{"formula": "Ca2YAu2AgIn3", "sg": "Cm", "case": "Hf substituting for Ca, 1 in 6", "xc": "r2SCAN+SOC", "remark": "doubtful: it includes the strain energy of another functional's geometry", "substitution energy [eV]": 0.89}
{"formula": "monoclinic HfV2SnS8", "sg": "Pm", "case": "atomically thin sheet, number of layers: 2", "xc": "r2SCAN+D3(BJ)", "WF [eV]": 6.32}
{"formula": "NaLiCaBr4", "sg": "Cm", "xc": "PBEsol+D3(BJ)", "polycrystalline shear wave velocity [km s⁻¹]": 1.667, "θD from the mean sound velocity [K]": 188.8}
{"formula": "HfZrBiSb", "case": "(11-20) surface slab, around 10 angstroms thick, outermost bismuth swapped out for lead", "xc": "HSE06", "N(E) within ~0.2 eV of EF [states/eV per atom]": 0.491}
{"formula": "monoclinic In5AlN3As3", "sg": "Cm", "case": "neutral Vac_{In} (site 2 of 5), 36-atom simulation cell", "xc": "r2SCAN", "N(E) within ~0.4 eV of EF [states/eV per atom]": 0.211}
{"formula": "Mn2Zn5", "case": "(001) surface slab, thickness ≈ 10 Å, indexed as {11-23} in the underlying hexagonal cell, Cr substituted for the outermost Mn", "xc": "HSE06", "computed Eg [eV]": 0.00}
{"formula": "ScIrAl2", "case": "(001) film, about 14 Å thick (on the ordered crystal's own axes)", "xc": "HLE17", "N(E) within ~0.2 eV of EF [states/eV per atom]": 0.589}
{"formula": "orthorhombic TiCoNi2Al2", "sg": "Cmmm", "xc": "PET-OMat-S (machine-learned potential)", "bulk elastic modulus [GPa]": 156}
{"formula": "hexagonal FeCo9", "sg": "P-6m2", "case": "Ni_{Co} (site 5 of 5), 11.1% Ni doping", "xc": "r2SCAN", "remark": "doubtful: the cells may differ in a second way, such as a distortion that only some of them made, so their differences needn't come from the stated change", "N(E) within ~0.4 eV of EF [states/eV per atom]": 0.715, "spin polarisation in the vicinity of the Fermi level [%]": -64.20}
{"formula": "orthorhombic BaPdBiSb", "sg": "Cmcm", "xc": "PET-OMat-S (machine-learned potential)", "wavenumber of the lowest-lying optical phonon at the Brillouin zone centre (negative if imaginary) [cm-1]": 20.25}
{"formula": "trigonal Na3ScBr6", "sg": "P-31c", "xc": "PBEsol", "average volume per atom [Å3/atom]": 29.7, "experimental value": "volume 29.78 Å³/atom (diffraction)"}
{"formula": "tetragonal Pb4SnTe5(100)", "sg": "I4/mmm", "case": "thickness t = 4.5 Å", "xc": "HSE06", "EA [eV]": 3.44}
{"formula": "cubic ordered CdSe0.75S0.25", "sg": "P-43m", "xc": "PBEsol+D3", "average volume per atom [Å3/atom]": 26.7}
{"formula": "RbGaSbH", "sg": "P3m1", "case": "(11-20) surface, 10.9 Å film", "xc": "r2SCAN", "EA [eV]": 2.46}
{"formula": "Y2LuScO6", "sg": "P21/c", "case": "(001) surface, 8.6 Å film", "xc": "r2SCAN", "ionisation energy [eV]": 5.69}
{"formula": "cubic CrMnIrSi", "sg": "F-43m", "case": "As_{Si}, 1 out of 8", "xc": "PBEsol+DMFT", "largest screened d-shell local moment in the paramagnetic phase [Bohr magnetons]": 3.373, "maximum instantaneous local moment of a d shell [Bohr magnetons]": 3.573}
{"formula": "orthorhombic LiLaRhSi2", "sg": "F222", "xc": "r2SCAN", "average volume per atom [Å3/atom]": 17.9}
{"formula": "CaRuAsF", "sg": "P4/nmm", "xc": "PBEsol", "average volume per atom [Å3/atom]": 16.2}
{"formula": "monoclinic Pt3TeS5", "sg": "Cm", "case": "atomically thin sheet, 1L nanosheet", "xc": "OFR2", "remark": "doubtful", "ionisation energy [eV]": 5.31}
{"formula": "tetragonal ordered ZnS0.2Se0.4Te0.4(100)", "sg": "I-4m2", "case": "thickness t = 4.1 Å", "xc": "HISS+SOC", "EA [eV]": 2.94}
{"formula": "wolframite-type InVO4", "sg": "P2/c", "case": "Te substituting for In, 1 in 4", "xc": "PBEsol", "total spin moment ms of the cell [Bohr magnetons]": 1, "highest spin moment of any atom [Bohr magnetons]": 0.414}
{"formula": "tetragonal ZrTiAg", "sg": "I4mm", "xc": "PBEsol", "N(E) within ~0.2 eV of EF [states/eV per atom]": 0.732, "average vF [10⁵ m/s]": 3.304, "polycrystalline shear modulus in the Voigt-Reuss-Hill approximation [GPa]": 45.39, "polycrystalline Young's modulus (Hill) [GPa]": 120.7, "single-crystal elastic constant C11 [GPa]": 178.0, "single-crystal elastic constant C12 [GPa]": 63.93}
{"formula": "monoclinic Sc2FeC2", "sg": "C2/m", "xc": "SevenNet-l3i5 (machine-learned potential)", "bulk elastic modulus [GPa]": 98}
{"formula": "Ti2FeIn", "case": "(110) surface slab, ~8 Å thick, indexed on the ordered crystal's axes", "xc": "PBEsol", "unit-cell parameter a [angstrom]": 4.080, "lattice parameter b [angstrom]": 7.472, "mean nearest-neighbor separation [angstrom]": 2.565, "height difference Δz between the highest and lowest atoms [angstrom]": 6.664}